First-principles data

## Br6 Ge1 Hg1, 2D sheet
DFT (r2SCAN) results
mean distance to the closest neighbouring atom: 2.542 Å
vertical distance between the top and bottom atoms: 2.965 Å
lattice parameter along the a axis: 6.801 Å
Hg-site bond length averaged over the 6 nearest neighbours: 2.820 Å

## C3 Mo1 N3 Ta5 (P3m1), uniaxial strain ε = -1% along [11-20]
DFT (PBEsol) results
average transverse strain: 0.236 %

## Ge2 Hf1 O8 Sn1 (I-4)
DFT (PBEsol) results
remark: doubtful
hole eff. mass (directional harmonic avg.): 4.707 m₀

## Rb2Ni3S4 (Fmmm), -2.25% uniaxial strain along [010], other dimensions held
vdW-DF-cx results
strain-induced change in total energy: 2.927 meV/atom
uniaxial stress (+ tensile, − compressive): -2.093 GPa

## Li2 Mg1 Pb1 (Fm-3m), in the Li2CdPb lattice
DFT-LDA results
D(E) averaged from about 0.2 eV below to about 0.2 eV above EF: 0.224 states/eV per atom
Fermi-surface average of vF: 8.882 10⁵ m/s
polycrystalline shear modulus in the Voigt-Reuss-Hill approximation: 24.70 GPa
aggregate Young's modulus Y (VRH): 61.50 GPa
elastic stiffness c11: 51.84 GPa
elastic stiffness c12: 34.42 GPa

## Bi1 Nb1 O6 Pb2 (Pmm2)
rev-vdW-DF2 results
remark: without LO-TO splitting
highest optical phonon frequency at Γ: 801 1/cm

## Mg1 O8 Sn1 Ta2 (Amm2), -0.5% equibiaxial strain in (010)
PET-OMat-S (machine-learned potential) results
volume per atom: 14 Å^3/atom

## Mg1 Se3 Te3 Zn5 (P3m1)
PET-OMat-S (machine-learned potential) results
volume per atom: 27 Å^3/atom

## ordered Hf0.5Ti0.5O2 (P21), uniaxial ε_[100] = +1%, ε⊥ = 0
DFT (PBEsol) results
computed smallest valence-to-conduction band gap at the same k-point: 2.525 eV

## C1 Si7 (C2/m)
DFT (PBEsol) results
volume per atom: 17 Å^3/atom

## B1-molybdenum mononitride (Fm-3m)
DFT (PBEsol) results
ΔEf: -0.2 eV atom⁻¹
experiment: MoN (phase not stated): formation enthalpy -17 kcal/mol

## Au1 Co1 Ge2 (Pmn21), uniaxial strain ε = -1.5% along [100]
DFT (PBEsol) results
D(E) averaged from about 0.2 eV below to about 0.2 eV above EF: 0.430 states/eV per atom

## ordered Cs0.5K0.5 (Pm-3m), -1% equibiaxial strain in (001)
WC results
D(E) averaged from about 0.2 eV below to about 0.2 eV above EF: 0.989 states/eV per atom
Fermi-surface average of vF: 4.368 10⁵ m/s
strain-induced change in total energy: -0.030 meV/atom
mean in-plane normal stress in the tension-positive convention: -0.001 GPa

## Nb1 Re1 Si4 (C2/m), +2.4% equibiaxial strain in (001)
PET-OMAD-S (machine-learned potential) results
strain-induced change in total energy: 18.84 meV/atom
mean in-plane normal stress in the tension-positive convention: 8.881 GPa

## GaN (gallium mononitride)
DFT (r2SCAN) results
remark: without LO-TO splitting
highest optical phonon frequency at Γ: 697 1/cm
experiment: highest zone-centre phonon 692 cm⁻¹ (300 K, inelastic x-ray scattering)

## Ti1 Zn2 (P63/mmc), uniaxial strain ε = -1.5% along [11-20]
TPSS results
D(E) averaged from about 0.4 eV below to about 0.4 eV above EF: 0.658 states/eV per atom
spin polarization near the Fermi level: -13.25 %
largest local magnetic moment (spin contribution): 0.953 μ_B

## Cu1 Mn1 S2 (R-3m)
MACE-MPA-0 (machine-learned potential) results
elastic stiffness c44: 21.33 GPa
highest Γ-point phonon frequency of the simulation cell: 399.7 1/cm
Poisson's ratio (Voigt–Reuss–Hill average): 0.285
polycrystalline P-wave velocity: 4.806 km s⁻¹
vt (polycrystal): 2.637 km s⁻¹
Debye temperature derived from elastic moduli: 342.6 K

## Cu6 In1 Sn1 (Pmm2)
PET-OMat-S (machine-learned potential) results
volume per atom: 15 Å^3/atom

## Cd1 O2 Sn1 (P4mm)
MACE-MPA-0+D3(BJ) (machine-learned potential) results
ΔEf: -1.2 eV atom⁻¹

## In3Cu5O4 (Cm), -2% biaxial strain in the (010) plane
DFT (PBEsol) results
lattice parameter along the a axis: 5.790 Å
b: 6.346 Å
cell parameter along the c axis: 10.04 Å
calculated density: 6.541 g/cm3
mean distance to the closest neighbouring atom: 1.913 Å
shortest O–neighbor distance in the first coordination shell: 1.777 Å

## HfZr3O8 (C2/m), at 4 GPa
DFT (PBEsol) results
volume per atom: 11 Å^3/atom

## Co1 Li1 O1 Se1 (R3m), pressurized to 4.5 GPa
DFT (PBEsol) results
lattice parameter along the a axis: 3.110 Å
cell parameter along the c axis: 16.44 Å
calculated density: 5.816 g/cm3
mean distance to the closest neighbouring atom: 2.059 Å
shortest Co–neighbor distance in the first coordination shell: 2.108 Å
d_max from Co to its first coordination shell: 2.225 Å

## Hf3 N8 Si3 (Pm)
PW91 results
remark: doubtful
hole eff. mass (directional harmonic avg.): 1.793 m₀

## InGaN2 (P-4m2), +0.5% biaxial strain in the (001) plane
DFT (PBEsol) results
lattice parameter along the a axis: 3.353 Å
cell parameter along the c axis: 4.754 Å
calculated density: 6.603 g/cm3
mean distance to the closest neighbouring atom: 2.017 Å
shortest N–neighbor distance in the first coordination shell: 1.976 Å
d_max from N to its first coordination shell: 2.141 Å